Calculations on BaCaAu2Ag2 in P-3m1 (at 8 GPa) with LDA yield an average volume per atom of 21.3 Å3/atom.

With PET-OMAD-S (machine-learned potential), we obtain for rutile SnO2 in P42/mnm an average volume per atom of 12.2 Å3/atom. As measured, it has a volume of 11.92 Å³/atom (diffraction).

With PBEsol, we obtain for Zn3Cd2S2Se3 in R3m (-1% isotropic strain within the (11-20) plane) an average volume per atom of 23.0 Å3/atom.

Calculations on InSc2Mg in Pmmm with MACE-MPA-0 (machine-learned potential) yield an average volume per atom of 23.0 Å3/atom.

Calculations on MgO (magnesium monoxide) in R3m with PET-OMAD-S (machine-learned potential) yield an average volume per atom of 12.0 Å3/atom. Experimentally, MgO (Fm-3m) has a volume of 9.31 Å³/atom (296 K, diffraction).

With rVV10, we obtain for Hf2SiPTe2 in P-4m2 an average volume per atom of 23.1 Å3/atom.

With HSE03, we obtain for Zn2AgPd2Ca in P-3m1 an average volume per atom of 18.6 Å3/atom.

Calculations on AgPdLaCa in F-43m with r2SCAN yield an average volume per atom of 24.7 Å3/atom.